Calculated properties

We ran r2SCAN+D3(BJ)-ATM on a 2D form of CdI2-type TiTe2 (N = 2 layers) and found that its work function is 4.99 eV. Measurements on TiTe2 (1T-CdI2 type, P-3m1) find a work function of 5.5 eV ((001) face, very-low-energy electron diffraction).
When a sheet of InTe (P63/mmc) (2 layers) is calculated with PBE+D3(BJ), the cleavage energy is 0.30 J/m².
We ran DFT (LDA) on a (001)-oriented film of Ag (roughly 10 angstroms thick) and found that its density of states within about 0.2 eV of the Fermi level is 0.265 states/eV per atom.
When BaSrCaReS6 (I-4) is calculated with PET-OMat-S (machine-learned potential), the energy of formation is -1.21 eV per atom.